Cd2 Hg1 S1 Se2 (space group P3m1)
functional: PBEsol+D3(BJ)
volume: 27.0 A^3/atom

cadmium oxide (space group I4/m), ε_[100] = +3.6%, uniaxial
functional: r2SCAN
strain energy: 3.774 meV atom⁻¹
uniaxial stress (+ tensile, − compressive): 1.980 GPa

K2AuCoO4 (space group Pm)
functional: r²SCANh
maximum site-projected spin moment: 1.714 μ_B

LiFeBr4 (space group Cmmm)
functional: PBE0
remark: doubtful: the result may have an error that comes from the set-up or the analysis
maximum site-projected spin moment: 4.118 μ_B

CuAu-ordered copper aluminum disulfide
functional: OFR2
volume: 18.1 A^3/atom
expt.: CuAlS2 (I-42d): volume = 18.38 Å³/atom (diffraction)

BaMg2O3 (space group Immm), at 2 GPa
functional: HSE06
calculated bandgap energy: 4.74 eV

B1 Hf5 N4 (space group I4/m), external pressure of 6 GPa
functional: PBEsol
volume: 11.6 A^3/atom

gadolinium scandate (space group Pnma), ε_[100] = +2%, uniaxial
functional: r2SCAN
volume: 12.6 A^3/atom
expt.: unstrained GdScO3 (Pnma): volume = 12.47 Å³/atom (diffraction)

Co1 Eu1 Ge3 (space group I4mm)
functional: N12
enthalpy of formation: -0.61 eV per atom

MoP (space group P-6m2), +3% shear strain between [0001] and [11-20]
functional: HSE06
remark: without LO-TO splitting
highest Γ-point phonon frequency: 449 1/cm
expt.: unstrained MoP (P-6m2): highest zone-centre phonon = 409 cm⁻¹ (single crystal, Raman at room temperature)

D019 Fe3Sn (space group P63/mmc), -1.2% biaxial strain in the (0001) plane
functional: MACE-MPA-0 (machine-learned potential)
softest optical mode frequency at q = 0 (negative if unstable): 72.44 1/cm

BeSe (space group P42/mnm)
functional: TASK
calculated bandgap energy: 4.24 eV
expt.: BeSe (F-43m): band gap = 4.2 eV